Simulation summary

r²SCANh run on beta-Ga₂O₃ finished: calculated band gap = 3.87 eV [experiment: band gap = 4.9 eV (bulk)]
optB88-vdW run on W2SSe3 (P-1) finished: calculated widest gap near the Fermi level = 0.933 eV, calculated gap between filled and empty levels = 0.933 eV
MACE-MPA-0+D3(BJ) (machine-learned potential) run on GeHf5N8 (I-4), neutral H interstitial, 28-atom cell, from the pure elements (remark: doubtful: it relaxed to a cell whose proportions differ from the given one's by over 8%) finished: defect formation energy = -0.59 eV
optB88-vdW run on Hf2Ti3N5 (R-3m) finished: density of states within about 0.4 eV of the Fermi level = 0.391 states/eV per atom
GGA-PBEsol run on rhombohedral Re₄As₆S₃ (#160) (remark: doubtful) finished: density of states within about 0.4 eV of the Fermi level = 0.097 states/eV per atom
r²SCAN run on W2MoSi6 (Fmmm), Zr substituting for W, 1 in 6 finished: density of states within about 0.4 eV of the Fermi level = 0.188 states/eV per atom
GGA-PBE run on tetragonal ordered Ge₀.₅Si₂.₅N₄ (#82), Sb on the Si site (Sb_Si) (site 2 of 2), 1 in 10 finished: calculated widest gap near the Fermi level = 1.278 eV, calculated gap between filled and empty levels = 0.000 eV
PET-OMat-S (machine-learned potential) run on cuprostibite (Cu₂Sb) finished: volume = 16.5 Å³ per atom [experiment: volume = 16.28 Å³/atom (diffraction)]
r²SCAN run on orthorhombic LuSc₂TaO₇ (#20) finished: mean electron mass = 1.21 electron masses
RPBE run on tetragonal ZnPb (#123) (remark: doubtful: the k-mesh, or the interpolation on it, may be too coarse) finished: density of states within about 0.4 eV of the Fermi level = 0.460 states/eV per atom
GGA-PBEsol run on CrB-type SrSi finished: density of states within about 0.2 eV of the Fermi level = 0.393 states/eV per atom
GGA-PBE run on monoclinic Ge₂Sb₂Se₃S₂ (#8) (remark: doubtful: it includes the strain energy of another functional's geometry) finished: energy of formation = -0.20 eV per atom
CHGNet 0.3.0 (machine-learned potential) run on Cu (Fm-3m), (110) surface, 5.0 Å film finished: surface energy = 1.16 J/m² [experiment: Cu (Fm-3m): mean surface energy = 1.78 J/m²]
HSE06@PBE run on gamma-GaSe, isolated sheet, 2 layers finished: electron affinity = 3.49 eV [experiment: GaSe (phase not stated): electron affinity = 3.35 eV]
GLLB-SC run on rhombohedral ordered Cd₀.₅Zn₀.₅Se₀.₅Te₀.₅ (#160), (112̄0) face, 4.3 Å film finished: calculated band gap = 3.59 eV
r²SCAN run on monoclinic Ge₂Si (#6) finished: lattice constant a = 5.579 Å, lattice constant b = 3.953 Å, lattice constant c = 11.84 Å
GGA-PBEsol run on InGaZnO4 (R3m), Hg substituting for Ga, 1 in 4 (remark: doubtful) finished: lattice constant c = 25.69 Å
GGA-PBE run on α′-CoFe, (110) face, 6.0 Å film finished: work function = 4.87 eV
optB88-vdW run on rhombohedral ordered In₀.₅Al₀.₅As₀.₅Sb₀.₅ (#160), (112̄0) face, 4.3 Å film finished: electron affinity = 3.76 eV
LDA (VWN) run on IrAl, (110)-oriented film, about 11 Å thick, with W for the outermost Al finished: density of states within about 0.2 eV of the Fermi level = 0.660 states/eV per atom
LDA run on orthorhombic Sc₂InY₂N₅ (#71), (010) face, 4.7 Å film finished: ionization potential = 3.95 eV
PBE+D3(BJ) run on 6H-CdI2 (P3m1), sheet, 4 layers finished: electron affinity = 3.97 eV
GGA-PBE run on TaW3Si8 (Pmmm), neutral Si vacancy (next to 5 Si, 1 Ta and 4 W), 24-atom cell, from the pure elements finished: defect formation energy = 2.65 eV
GGA-PBEsol run on NbC, (0001)-oriented film, about 9 Å thick finished: work function = 3.65 eV
PET-MAD-S 1.6 (machine-learned potential) run on NbSnS₄, isolated sheet (remark: doubtful: the cell and its end members may not have kept one structure) finished: energy of mixing from SnS2 and NbS2 as such sheets = 50.88 meV/atom
GGA-PBE run on orthorhombic BaTa₂O₆ (#55) finished: volume = 14.3 Å³ per atom
GGA-PBE run on monoclinic YSc₂AlN₄ (#12) (remark: doubtful) finished: mean electronic relative permittivity = 9.683, long-wavelength refractive index (mean over directions) = 3.112
GGA-PBEsol run on B2 ScRu (#221) finished: density of states within about 0.4 eV of the Fermi level = 0.841 states/eV per atom, shear modulus (Hill average) = 57.66 GPa, Young's modulus (Hill average) = 154.0 GPa, elastic constant C11 = 261.5 GPa, elastic constant C12 = 103.7 GPa, elastic constant C44 = 46.64 GPa [experiment: Young's modulus = 155 GPa (B2)]
HSE run on trigonal ordered Mg₀.₂₅Cd₀.₂₅Zn₀.₅O (#156), (112̄0) face, 8.4 Å film finished: electron affinity = 4.09 eV
r²SCAN+SOC run on monoclinic Ag₅HgSn₂ (#6) (remark: doubtful: it includes the strain energy of another functional's geometry) finished: energy of formation = 0.05 eV per atom
GGA-PBE run on cubic ZrN, (001) face, 6.9 Å film finished: mean distance to the nearest neighbour = 2.234 Å, distance between the film's outermost nuclei = 4.746 Å, shortest distance between two atoms = 2.162 Å
r²SCAN run on trigonal InGaAlP₃ (#156), neutral Al interstitial (Alᵢ), 24-atom cell, from the pure elements (remark: doubtful: it includes the strain energy of another functional's geometry) finished: defect formation energy = 3.13 eV